Computed values

Formula; Space group; System; experiment; Functional; Remark; Result
epsilon-indium monoselenide; -; boron substitutional on selenium (site 2 of 2), 1-in-16 replacement; -; rVV10; -; substitutional energy 4.25 eV
MnFe3Co; Imm2; (010)-oriented surface, slab thickness = 5.2 Å; -; DFT (r2SCAN); -; work function φ 4.79 eV
KP2BiS6; P21; -; band gap = 2.3 eV (powder, 295 K, UV-vis diffuse reflectance); HISS; -; "calculated largest eigenvalue gap in the neighborhood of the Fermi level 3.573 eV; calculated occupied-unoccupied gap 3.573 eV"
scandium(III) selenide; R-3m; 2D form, 2-layer stack; -; HSE06+D3; -; "nearest-neighbor distance averaged over all atoms 2.647 angstrom; height difference Δz between the highest and lowest atoms 15.78 angstrom; average interlayer spacing 9.546 angstrom"
ordered Ge0.8Sn0.1Si0.1; Cm; -; -; DFT (PBEsol); -; formation enthalpy 0.03 eV atom⁻¹
Nb2WMo4; R3m; chromium substitutional on molybdenum (next to 4 Mo and 4 Nb), 1-in-16 replacement; -; DFT (r2SCAN); -; mean density of states in a window of roughly ±0.4 eV centred on E_F 0.493 states/eV per atom
ordered Hg0.5Zn0.5S; Pmc21; cadmium substitutional on mercury, doped with 12.5% cadmium; -; hybrid DFT (HSE06); -; "calculated largest eigenvalue gap in the neighborhood of the Fermi level 1.712 eV; calculated occupied-unoccupied gap 1.712 eV"
Rb2Mn3S4; Ibam; neutral sulfur vacancy, 36-atom simulation cell; -; r²SCAN+rVV10; not the ground state; "net magnetic moment of the simulation cell (spin only) 60 μ_B; max. atomic spin moment m_s 4.475 μ_B"